Sr7In3N2 (space group #65) by r²SCAN → largest site-resolved magnetic moment 0.22 μ_B, magnetization 0.00 T, absolute DOS spin polarization at EF 0.00 %, energy advantage of parallel spin alignment over the best alternative arrangement -19 meV per magnetic atom
Sr4Pd5ZnP6 (space group #71) by r²SCAN → magnetic moment per atom 0.00 μ_B/atom
rutile-type SiO2 by perturbation theory (r²SCAN) → AMSET input high-frequency relative permittivity 3.3
Sr2Pd3Bi5 (space group #36) by r²SCAN → ρ(300 K) 178.8 μΩ-cm
Mn8Sn5 (space group #62) by r²SCAN → computed band gap 0.00 eV
InAsTe3 (space group #11) by Boltzmann equation in r²SCAN+rVV10 → coherence fraction κC/(κP + κC) at room temperature from r2SCAN BTE calculations 18.00 %, r2SCAN+vdW average phonon linewidth-to-frequency ratio at room temperature 4.9 %
MgGa2SnN4 (space group #7) by DD-r²SCANH with spin-orbit coupling → DD-r2SCANH minimum direct gap minus fundamental gap 0.00 eV
α-SnS by r²SCAN+rVV10 → κ_lat along the a axis at room temperature from the phonon Boltzmann equation in r2SCAN 1.43 W/m·K, phonon thermal conductivity along b at room temperature from r²SCAN Boltzmann transport calculations 4.19 W/m·K, c-axis lattice thermal conductivity at room temperature from the Boltzmann transport equation with r2SCAN 1.79 W/m·K, mean free path above which phonons carry half of the heat at room temperature (Boltzmann transport, r²SCAN) 12.6 nm, direction-averaged phonon thermal conductivity of the isotopically pure crystal at room temperature from the Boltzmann transport equation with r2SCAN 2.52 W/m·K, four-phonon contribution to the total scattering rate of heat-carrying phonons at room temperature (BTE, r2SCAN) 10.5 % [experiment: thermal conductivity = 3.03 W/(m K) (single crystal, 298 K, lattice part, before Se alloying), thermal conductivity = 2.42 W/(m K) (single crystal, 300 K, light flash and DSC)]
Zn2SiS4 (space group #82) by B3LYP → computed band gap 3.84 eV
Ba3ZnAl4 (space group #59) by r²SCAN, for the best-conducting or the mean polarisation (remark: above a zero of ε1 at 0.65 eV that is too damped to count) → first plasmon energy Ep (best-conducting or mean polarisation) 10.05 eV
rosenhahnite (Ca3Si3O8(OH)2) by r²SCAN → shear modulus μ 47 GPa, tensile modulus 117 GPa
CaHg(CO3)2 (space group #148) by r²SCAN → crystallographic density Dx 4.88 g/cm³, energy relative to competing phases -4 meV atom⁻¹, E_coh per atom 5.19 eV/atom
Sc3SeS2 (space group #164) by r²SCAN, harmonic → lowest Γ-point optical phonon frequency (r2SCAN, negative if imaginary) 139 cm⁻¹, max. phonon frequency at q = 0 (r2SCAN, without NAC) 319 cm⁻¹, softest cell-doubling zone-boundary phonon in r2SCAN (imaginary frequencies given as negative) 69 cm⁻¹, frequency of the leading phonon instability in r²SCAN (negative, 0 if no mode is unstable) 0 cm⁻¹, maximum phonon frequency (r2SCAN) 326 cm⁻¹, ⟨ωph⟩ (r2SCAN) 200 cm⁻¹
(110) HfNb2Mo surface (space group #225) by r²SCAN → specific surface energy 2.12 J/m^2
Nb3Ge2 (space group #127) by r²SCAN+rVV10 → plasma frequency along the a axis 4.16 eV, Drude plasma frequency for E ∥ b 4.16 eV, c-axis plasma energy ħω_p 2.59 eV, free-carrier plasma frequency along the direction where it is highest 4.16 eV
HfO2 (space group #29) by r²SCAN, of the electrons alone, at long wavelengths → refractive index anisotropy (Δn) 0.052, refractive index 2.168 [experiment: HfO2 (phase not stated): refractive index = 1.95 (infrared)]
ZnNi3B4O10 (space group #1) by r²SCAN+U → magnetic moment per atom 0.00 μ_B/atom
Cu4TiTe4 (space group #121) by r²SCAN → lattice thermal conductivity along the most conductive direction at room temperature (BTE, r2SCAN) 3.98 W/m·K, r2SCAN gain in phonon thermal conductivity at room temperature with all elements monoisotopic 0.82 %
MnP-type RuP by r²SCAN → root-mean-square band velocity at EF 3.33 10⁵ m/s, plasma frequency along the a axis 1.98 eV, Drude plasma frequency for E ∥ b 1.58 eV, c-axis plasma energy ħω_p 2.39 eV
Li2CaCeF8 (space group #82) by r²SCAN+rVV10 → bulk modulus B0 77 GPa
W3Mo4 (space group #139) by r²SCAN, with independent particles → imaginary part of the film's refractive index at 193 nm 3.37, film RI at 193 nm 1.16, film thickness required to reach an optical density of 3 at 193 nm 32 nm
NaAuTe (space group P63/mmc) by r²SCAN → formation energy per atom -0.62 eV/atom
Ni3S2 (space group #155) by r²SCAN → V/N 13.1 Å3/atom [experiment: volume = 13.50 Å³/atom (diffraction)]
Li4V7O12 (space group #12) by r²SCAN+U → crystallographic density Dx 4.37 g/cm³, energy relative to competing phases 22 meV atom⁻¹